Within HSE12s, cubic NiO₃Sr (remark: doubtful) is found to have a V/N of 11.2 Å³ per atom.
Within PET-OMat-S (machine-learned potential), rhombohedral GeI₆Na₂Sr [R3, #146] is found to have a V/N of 40.8 Å³ per atom.
Within r2SCAN, rhombohedral Ag₂CuMg₄ [R-3m, #166] is found to have a V/N of 19.0 Å³ per atom.
tetragonal MoV₂Zn [P4/nmm, #129] was studied in PBEsol, where its V/N equals 13.9 Å³ per atom.
Within r2SCAN, tetragonal O₃SZn₄ [I-42m, #121] (at 8 gigapascals) is found to have a V/N of 12.7 Å³ per atom.
Measurements on unstrained BP (F-43m) find a volume of 11.68 Å³/atom (diffraction). Within r2SCAN+rVV10, BP [P-6m2] (-1% uniaxial strain along [1-100]) is found to have a V/N of 16.3 Å³ per atom.
When GeO8Zr3 (I-42m) is measured, the volume is 10.91 Å³/atom (diffraction). Within PBEsol, monoclinic GeO₈Zr₃ [C2/m, #12] is found to have a V/N of 11.9 Å³ per atom.
Within r2SCAN, monoclinic MgSe₂Te₂Zn₃ [Pm, #6] is found to have a V/N of 26.6 Å³ per atom.
Within r2SCANh, triclinic AgO₃SVZn [P1, #1] is found to have a V/N of 16.9 Å³ per atom.
B2 CoAl [Pm-3m] was studied in PET-OMat-S (machine-learned potential), where its V/N equals 11.6 Å³ per atom.
Within HSE06, monoclinic Cu₂HgSSiTe₃ [Cm, #8] is found to have a V/N of 25.9 Å³ per atom.
Experiment gives TaPt2 (Cmcm) a volume of 15.90 Å³/atom (diffraction). Within TM, TaPt2 [Immm] is found to have a V/N of 15.6 Å³ per atom.
Within revTPSS, orthorhombic Mo₂NiRu [Pmm2, #25] is found to have a V/N of 13.7 Å³ per atom.
CrB-type SiY was studied in HSE06, where its V/N equals 21.5 Å³ per atom.
tetragonal Hg₄Se₄TeZn [I-4m2, #119] was studied in Stillinger-Weber (force field), where its V/N equals 28.0 Å³ per atom.
As measured, unstrained IrNb (P4/mmm) has a volume of 15.67 Å³/atom (diffraction). Within PBEsol, L10 IrNb (biaxial ε_∥ = +0.8%, (110) plane) is found to have a V/N of 15.6 Å³ per atom.
Within LDA, ZrAgZn [P-6m2] is found to have a V/N of 16.6 Å³ per atom.
In the lab, unstrained O2SrZn (Pnma) shows a volume of 13.90 Å³/atom (diffraction). rhombohedral O₂SrZn [R-3m, #166] (biaxial ε_∥ = +2.4%, (0001) plane) was studied in HSE06, where its V/N equals 19.7 Å³ per atom.
In the lab, LuNiSb (F-43m) shows a volume of 20.04 Å³/atom (diffraction). Within PBEsol, MgAgAs-type LuNiSb is found to have a V/N of 19.6 Å³ per atom.
Experiment gives unstrained MoTe2 (P63/mmc) a volume of 24.96 Å³/atom (diffraction). Within r2SCAN+rVV10, 3R-MoTe₂ (biaxial ε_∥ = +3%, (0001) plane) is found to have a V/N of 26.9 Å³ per atom.
Within r2SCAN, tetragonal CaFH₂Rb [P4/mmm, #123] (+0.8% axial strain in the [100] direction) is found to have a V/N of 18.1 Å³ per atom.
Within r2SCAN, chalcopyrite In₀.₅Ga₀.₅P is found to have a V/N of 22.8 Å³ per atom.
Within PBEsol, rhombohedral NiYZn₄ [R3m, #160] is found to have a V/N of 15.3 Å³ per atom.
tetragonal ScY₄ [I4/m, #87] was studied in PBEsol, where its V/N equals 29.3 Å³ per atom.
Measurements on WSe2 (P63/mmc) find a volume of 20.15 Å³/atom (diffraction). Within LDA, 3R-WSe2 [R3m] is found to have a V/N of 19.5 Å³ per atom.
monoclinic Te₄V₂Zn [C2/m, #12] was studied in HSE06, where its V/N equals 24.7 Å³ per atom.
SnSi6C [Pm] (-0.75% biaxial strain in the (100) plane) was studied in HSE06, where its V/N equals 18.2 Å³ per atom.
rocksalt CHf [Fm-3m, #225] was studied in MS-B86bl, where its V/N equals 12.4 Å³ per atom.
Within r2SCAN+D4, tetragonal ordered Al₀.₅In₀.₅O [I4mm, #107] (+1% axial strain in the [110] direction) is found to have a V/N of 15.0 Å³ per atom.
Experimentally, CdMgC2O6 (R-3) has a volume of 10.30 Å³/atom (diffraction). dolomite-type CdMgC2O6 [R-3] was studied in OFR2, where its V/N equals 10.3 Å³ per atom.
orthorhombic Nb₂Ti₆VZn₃ [Cmmm, #65] was studied in vdW-DF-cx, where its V/N equals 15.7 Å³ per atom.
Within PET-OMat-S (machine-learned potential), tetragonal InTaTi₂ [P4/mmm, #123] is found to have a V/N of 18.5 Å³ per atom.